{"formula": "monoclinic VTi3O8", "sg": "Cm, monoclinic", "case": "under biaxial strain of -3% in the (001) plane, other dimensions fixed", "xc": "PBEsol", "largest spin moment on one atom [μB]": 0.584, "energy relative to the unstrained cell [meV/atom]": 31.50, "mean in-plane stress, positive in tension [GPa]": -15.07}
{"formula": "orthorhombic SnAu6Sb", "sg": "Pmm2, orthorhombic", "xc": "PBE", "remark": "doubtful", "mean distance to the nearest neighbour [Å]": 2.907, "lattice constant a [Å]": 4.643, "lattice constant b [Å]": 5.952, "lattice constant c [Å]": 5.869}
{"formula": "NaZn2", "sg": "P6/mmm", "xc": "PBEsol", "density of states within about 0.2 eV of the Fermi level [states/eV per atom]": 0.310, "mean Fermi velocity [10⁵ m/s]": 10.05, "shear modulus (Hill average) [GPa]": 22.30, "Young's modulus (Hill average) [GPa]": 55.91, "elastic constant C11 [GPa]": 88.78, "elastic constant C12 [GPa]": 22.37}
{"formula": "trigonal Sc2AlLaO6", "sg": "P-3m1, trigonal", "xc": "SevenNet-0 (machine-learned potential)", "volume [Å³/atom]": 13.3}
{"formula": "tetragonal PtPdGe2", "sg": "P4mm, tetragonal", "case": "space group Pmm2 prior to optimization", "xc": "AM05", "density of states at the Fermi level [states/eV per atom]": 0.160, "mean Fermi velocity [10⁵ m/s]": 9.475, "energy relative to the P4mm structure [meV/atom]": 0.00}
{"formula": "orthorhombic titanium monosilicide", "sg": "Cmmm, orthorhombic", "xc": "PET-OMAD-S (machine-learned potential)", "remark": "without LO-TO splitting", "top optical phonon [cm-1]": 368}
{"formula": "3R-CuLaO2", "case": "-0.75% isotropic strain within the (0001) plane", "xc": "PBEsol+U", "theoretical band gap [eV]": 3.07}
{"formula": "orthorhombic Sn2Al2Ba3", "sg": "Immm, orthorhombic", "xc": "LDA (VWN)", "density of states within about 0.2 eV of the Fermi level [states/eV per atom]": 0.391}
{"formula": "rhombohedral LaBa2SbO6", "sg": "R-3, rhombohedral", "case": "+1% isotropic strain within the (0001) plane", "xc": "PET-OMat-S (machine-learned potential)", "remark": "without LO-TO splitting", "top optical phonon [cm-1]": 665}
{"formula": "trigonal ordered In0.5Al0.5P", "sg": "P3m1, trigonal", "case": "+0.5% isotropic strain within the (0001) plane", "xc": "GLLB-SC", "theoretical band gap [eV]": 2.40, "measured": "In0.5Al0.5P (zincblende random alloy, F-43m): smallest direct gap 2.6 eV (film, low-temperature optical absorption)"}
{"formula": "monoclinic CrW2Ta2Zr", "sg": "C2/m, monoclinic", "xc": "PBEsol", "mean distance from the Zr site to its 6 nearest neighbours [Å]": 2.651}
{"formula": "monoclinic Cr2CuS2Te2", "sg": "Cm, monoclinic", "case": "-2.25% isotropic strain within the (100) plane", "xc": "PBEsol", "longest distance from Cu to its first shell of neighbours [Å]": 2.522, "strain normal to the (100) plane [%]": 2.375}
{"formula": "rhombohedral Al2CS", "sg": "R3m, rhombohedral", "case": "under biaxial strain of -3.6% in the (0001) plane, other dimensions fixed", "xc": "r2SCAN+D3(BJ)", "remark": "doubtful", "hole mass (harmonic mean over directions) [m_e]": 0.533}
{"formula": "Si2CGe", "sg": "Pm", "case": "-2.25% biaxial strain in the (001) plane", "xc": "PET-MAD-S 1.6 (machine-learned potential)", "volume [Å³/atom]": 14.3}
{"formula": "Sn3GeSi2N8", "sg": "Pm", "case": "+1% biaxial strain in the (100) plane", "xc": "HSE06@PBE", "theoretical band gap [eV]": 2.22}
{"formula": "orthorhombic titanium(III) oxychloride", "sg": "Pmmn, orthorhombic", "case": "+3% isotropic strain within the (001) plane", "xc": "LDA", "density of states within about 0.2 eV of the Fermi level [states/eV per atom]": 0.501, "mean in-plane stress, positive in tension [GPa]": 6.291}
{"formula": "ZrO2", "sg": "Pca21", "case": "-1.5% biaxial strain in the (001) plane, other dimensions held", "xc": "PBEsol", "lowest optical phonon at the zone centre (negative if imaginary) [cm⁻¹]": 129.0, "mean electronic relative permittivity": 5.527, "long-wavelength refractive index (mean over directions)": 2.351, "measured": "unstrained ZrO2 (cubic, Fm-3m): refractive index 2.16 (single crystal, at 589 nm, synthetic cubic zirconia gem); unstrained ZrO2 (phase not stated): electronic permittivity 4.8 (refractive index squared)"}
{"formula": "hexagonal In2CdGeO6", "sg": "P-6m2, hexagonal", "xc": "r2SCAN+D3(BJ)", "remark": "doubtful: it includes the strain energy of another functional's geometry", "energy of formation [eV/atom]": -1.52}
{"formula": "cubic lanthanum hexaboride", "sg": "Pm-3m, cubic", "case": "under an applied pressure of 7.5 GPa", "xc": "PET-MAD-S 1.6 (machine-learned potential)", "lowest optical phonon at the zone centre (negative if imaginary) [cm⁻¹]": 156.0}
{"formula": "trigonal ordered ZnS0.25Se0.25Te0.5", "sg": "P3m1, trigonal", "xc": "MACE-MPA-0 (machine-learned potential)", "elastic constant C44 [GPa]": 17.35, "Poisson's ratio (Hill average)": 0.315, "longitudinal speed of sound in a polycrystal [km/s]": 3.868, "transverse speed of sound in a polycrystal [km/s]": 2.009, "elastic Debye temperature [K]": 226.4}
{"formula": "cubic indium germanate", "case": "-1.2% [111] uniaxial strain", "xc": "PBE", "volume [Å³/atom]": 10.9, "measured": "unstrained In2Ge2O7 (C2/m): volume 12.54 Å³/atom (diffraction)"}
{"formula": "monoclinic InTlTe5", "sg": "C2, monoclinic", "xc": "PW91", "remark": "doubtful: it includes the strain energy of another functional's geometry", "energy relative to the I-4 order with 100% unlike pairs [meV/atom]": -1.018}
{"formula": "trigonal Al2Ga4N5P", "sg": "P3m1, trigonal", "xc": "revPBE", "density of states within about 0.4 eV of the Fermi level [states/eV per atom]": 0.043}
{"formula": "rhombohedral Zn7Nb6", "sg": "R-3m, rhombohedral", "case": "-3% isotropic strain within the (0001) plane", "xc": "LDA", "lattice constant a [Å]": 4.822, "lattice constant c [Å]": 27.47, "density [g/cm³]": 9.140, "mean distance to the nearest neighbour [Å]": 2.527, "shortest distance from Zn to its first shell of neighbours [Å]": 2.381, "longest distance from Zn to its first shell of neighbours [Å]": 2.930}
{"formula": "orthorhombic SnHfS4", "sg": "Cmmm, orthorhombic", "xc": "PBEsol", "density of states within about 0.2 eV of the Fermi level [states/eV per atom]": 0.088}
{"formula": "ordered W0.5Mo0.5S2", "case": "2D form, uniaxial strain of +0.75% parallel to the shortest primitive vector", "xc": "PBE", "remark": "doubtful", "hole mass (harmonic mean over directions) [m_e]": 2.787}
{"formula": "monoclinic CdPb4S4Se", "sg": "Cm, monoclinic", "xc": "PET-OMat-S (machine-learned potential)", "energy of formation [eV/atom]": -0.53}
{"formula": "orthorhombic AgNaH2O2", "sg": "Pma2, orthorhombic", "case": "+2.4% isotropic strain within the (010) plane", "xc": "PBEsol", "longest distance from O to its first shell of neighbours [Å]": 0.988, "strain normal to the (010) plane [%]": -1.772}
{"formula": "rhombohedral ordered Cd0.5Zn0.5SnO3", "sg": "R3, rhombohedral", "xc": "MACE-MPA-0 (machine-learned potential)", "volume [Å³/atom]": 12.7}
{"formula": "defect chalcopyrite CdAl2Te4", "sg": "I-4", "case": "-1.5% biaxial strain in the (001) plane", "xc": "LDA", "volume [Å³/atom]": 30.1}
{"formula": "orthorhombic PtZrSi2", "sg": "Pmc21, orthorhombic", "xc": "r²SCAN", "density of states within about 0.2 eV of the Fermi level [states/eV per atom]": 0.456}
{"formula": "hexagonal ordered K0.5Li0.5O", "sg": "P63/mmc, hexagonal", "xc": "LDA", "remark": "doubtful", "hole mass (harmonic mean over directions) [m_e]": 2.173}